crystal, space group, case, functional, volume per atom [A^3/atom], observed
yttrium tantalate, P-4m2, -, DFT (PBE), 12, YTaO4 (P2/c): volume = 12.22 Å³/atom (diffraction)
LiLaO2, P4/mmm, -, PBE+D3(BJ), 13, -
laffittite (AgHgAsS3), -, -, DFT (r2SCAN), 23, volume = 21.86 Å³/atom (diffraction)
Ge2Ti2Te5, P-3m1, +1% uniaxial strain along [11-20], rev-vdW-DF2, 26, -
rock salt indium(III) nitride, -, -0.8% uniaxial strain along [001], MACE-MPA-0 (machine-learned potential), 13, unstrained InN (P63mc): volume = 15.39 Å³/atom (diffraction)
TaNbCr4, F-43m, +1% biaxial strain in the (001) plane, SevenNet-l3i5 (machine-learned potential), 14, -
AlB3N2P2, R3m, -, DFT (PBEsol), 10, -
TiZrN2, P-6m2, -, DFT-LDA, 10, -
AgGaOS, P3m1, -, DFT (PBEsol), 16, -
Dy3Mn6Si2, I-42m, -, DFT (PBE), 17, -
Si3Ge2Sn, P3m1, +1% biaxial strain in the (0001) plane, PET-MAD-S 1.6 (machine-learned potential), 24, -
Ti3GeO8, Pm, +1% uniaxial strain along [010], PET-OMAD-S (machine-learned potential), 16, -